| Formula | Space group | Method | Remark | Volume per atom [Å3/atom] | observed |
|---|---|---|---|---|---|
| HfNbCN | #156 | DFT (PBE) | - | 11.5 | - |
| NaNbO<sub>2</sub> | #156 | MACE-MPA-0 (machine-learned potential) | doubtful: it relaxed to a cell whose proportions differ from the given one's by over 8% | 11.8 | NaNbO2 (P63/mmc): volume = 11.01 Å³/atom (diffraction) |